Simulation summary

According to GGA-PBE, PbB2GeO6 (R-3) has an electron effective mass of 0.54 m₀.

At the MACE-MPA-0 (machine-learned potential) level, PbMg5S2Se4 (Cm) shows an average volume per atom of 28 A^3/atom.

According to GGA-PBE, InGaZnO4 (R3m) (ε_biax = -1.5% in the (0001) plane) has an E_strain of 4.516 meV/atom and an average in-plane stress (tensile positive) of -4.102 GPa.

At the GGA-PBEsol level, CaAl2SnO6 (R-3) (3 GPa) (remark: without LO-TO splitting) shows a highest Γ-point phonon frequency of 645 cm-1.

At the MACE-MPA-0 (machine-learned potential) level, HfNbTi2O8 (Pmmm) (ε_biax = -1% in the (100) plane) shows an E_strain of 2.021 meV/atom and an average in-plane stress (tensile positive) of -2.814 GPa.

According to GGA-PBEsol, Hf2WTi2C5 (R3m) (+2.25% uniaxial strain along [1-100]) has an avg. transverse strain ε_T of -0.464 %.

According to rev-vdW-DF2, W3MoTe8 (P-6m2) (-1.5% biaxial strain in the (0001) plane) has an a of 3.482 Å, a unit cell dimension c of 28.42 Å, a density ρ of 9.283 g/cm³, an average nearest-neighbor distance of 2.727 Å, a shortest Te–neighbor distance in the first coordination shell of 2.722 Å and a distance from tellurium to the furthest atom in its first coordination sphere of 2.729 Å.

At the GFN1-xTB (tight binding) level, SiGe (P3m1) (1 GPa) shows a theoretical minimum direct energy gap of 0.947 eV.

According to GGA-PBE, Hf2SnSiO8 (Cmm2) (ε_biax = -0.75% in the (010) plane) has an a of 6.566 Å, a lattice parameter b of 6.683 Å, a unit cell dimension c of 6.173 Å, a density ρ of 7.746 g/cm³, an average nearest-neighbor distance of 1.925 Å and a shortest O–neighbor distance in the first coordination shell of 1.815 Å.

According to r2SCAN+rVV10, TiCoNiSi6 (P3m1) has a density of states within about 0.2 eV of the Fermi energy of 0.235 states/eV per atom.

At the r²SCAN level, ScGaAlN3 (P3m1) (remark: doubtful: it includes the strain energy of another functional's geometry) shows an E_form of -1.2 eV/atom.

At the GGA-PBEsol level, LaLi2AlO4 (C2/m) (10 GPa) shows a theoretical VBM–CBM gap of 2.4 eV.

At the HSE level, BiSbSe3 (R3m) shows a theoretical minimum direct energy gap of 0.345 eV.

According to MS2, zinc blende GaN (F-43m) (3 GPa) has a hole conductivity effective mass (directional harmonic mean) of 0.321 m₀. In experiments on GaN (wurtzite, P63mc) at ambient pressure, the hole mass is 0.8 m_e.

At the GGA-PBE level, Mn3Ni3Sn2 (Pm) (uniaxial strain ε = -2.4% along [100]) shows a magnetization M of 0.5 μ_B/atom. Experimentally, unstrained Ni1.5Mn1.5Sn (alloy, Fm-3m) has a saturation moment per atom of 1 μB (3 K, SQUID M(H) extrapolated from 7 T to zero field).

According to GGA-PBEsol, SnSb (P6/mmm) has a density of states within about 0.2 eV of the Fermi energy of 0.509 states/eV per atom and a ⟨v_F⟩ of 13.63 10⁵ m/s.